## Bi2As2SeTe2S3, two-dimensional crystal, on the lattice of Bi2Sb2SeTe2S3
PBE results
calculated electronic band gap: 0.52 eV

## ScSbO3 [R-3]
MS2 results
calculated electronic band gap: 2.78 eV

## trigonal MoSeTe [P-3m1], -2.4% biaxial strain in the (0001) plane
GW (G₀W₀@LDA) results
remark: doubtful
calculated electronic band gap: 0.82 eV

## trigonal Sn2TaS3Se3 [P3m1], at 1.5 GPa
r2SCAN results
calculated electronic band gap: 0.00 eV

## rhombohedral Bi2Mn3Zr3 [R32], on the lattice of Zr3Mo3Bi2
PBE results
calculated electronic band gap: 0.00 eV

## Ruddlesden–Popper Ta2SrLi2O7 [I4/mmm], -1.5% uniaxial strain along [001]
PBE results
calculated electronic band gap: 2.17 eV
lab value: unstrained Ta2SrLi2O7 (I4/mmm): band gap = 3.9 eV (powder, diffuse reflectance)

## tetragonal Al2YLaO6 [P4/mmm]
WC results
calculated electronic band gap: 3.11 eV

## tetragonal SnCdO2 [P4mm]
r2SCAN+rVV10 results
calculated electronic band gap: 0.65 eV

## monoclinic Ge3Sc2Se3Te3 [C2/m], at 1 GPa
HSE06 results
calculated electronic band gap: 0.79 eV

## monoclinic AlGaO3, +3.6% shear strain between [001] and [010]
PBEsol results
calculated electronic band gap: 3.14 eV
lab value: AlGaO3 (alloy, R-3c): band gap = 6.45 eV (film, XPS energy-loss onset)

## GeSi7C8 [P3m1]
PBEsol results
calculated electronic band gap: 1.86 eV

## In3AlP4 [R3m]
LDA results
calculated electronic band gap: 0.87 eV
lab value: In3AlP4 (alloy, P63mc): band gap = 2.05 eV (nanostructure, 300 K, cathodoluminescence)